Calculated properties

RPBE predicts that hexagonal perovskite Ba5Nb4O15 (remark: of the electrons alone, at long wavelengths) has a n of 2.21 and a birefringence of 0.151.
optB88-vdW gives cubic Laves phase YbAl2 an a of 7.854 Å. Measurements on it find a = 7.884 Å (powder XRD).
CAM-B3LYP gives Hg7InS6Cl5 (space group P-1) (on the r2SCAN+rVV10 structure) a calculated smallest valence-to-conduction band separation at the same k-point of 5.19 eV.
CAM-B3LYP predicts that AsI3 (space group R-3) (on the r2SCAN+rVV10 structure) has a calculated smallest valence-to-conduction band separation at the same k-point of 5.41 eV.
HSE06 gives CeAl2 (space group Fd-3m) an E_form of -0.62 eV per atom. Experimentally, it has a formation enthalpy of -150 kJ/mol (give or take 0.021, at 300 K, by direct isoperibol calorimetry).
PBEsol-1/2 gives calcite-type GaBO3 (at the r²SCAN equilibrium geometry) a calculated Eg of 6.39 eV.
PBEsol-1/2 predicts that Ba2InSbSe5 (space group Cmc2_1) (using the r2SCAN-rVV10 relaxed structure) has a calculated Eg of 1.59 eV. Measurements on it find an optical gap of 1.92 eV (at an unstated temperature).
AM05 predicts that VCl3 (space group R-3) (remark: it relaxed far from the starting structure) has a mean atomic volume of 38.4 Å^3/atom. Experiment gives it a volume of 22.62 Å³/atom (diffraction).
DD-r²SCANH with spin-orbit coupling gives SnNb2O6 (space group C2/c) (at the r²SCAN equilibrium geometry) a calculated smallest valence-to-conduction band separation at the same k-point of 2.96 eV.
PBE+U gives LuMnO3 (space group P6_3cm) an a of 6.113 Å and a unit-cell edge length c of 11.477 Å. Experimentally, LuMnO3 (P63cm) has a = 6.032, c = 11.358 Å (hexagonal, powder, XRD Rietveld refinement).
r²SCAN, harmonic gives Nb2AlC MAX phase (space group P63/mmc) (remark: the same as without the splitting, since it is a metal in r²SCAN) a highest zone-centre mode frequency (LO/TO splitting included) of 634 cm^-1.
r²SCAN+U gives BiMn2O5 (space group Pbam) a mean atomic volume of 11.7 Å^3/atom. In experiments on BiMn2O5 (Pbam), the volume is 11.59 Å³/atom (diffraction).
r2SCAN gives NaCl-type CeS an a of 5.800 Å. As measured, it has a = 5.78 Å (NaCl type).
vdW-DF3-opt2 gives NiO (space group Fm-3m) (remark: in its own antiferromagnetic order) a magnetic moment of 0.00 μ_B/atom.
LAK predicts that Tl4Nb2S11 (space group P-1) (using the r2SCAN-rVV10 relaxed structure) has a calculated smallest valence-to-conduction band separation at the same k-point of 1.53 eV.
DD-RSH-CAM with spin-orbit coupling gives vacancy-ordered double perovskite Cs2TeBr6 (using the r2SCAN-rVV10 relaxed structure) a calculated smallest valence-to-conduction band separation at the same k-point of 3.59 eV.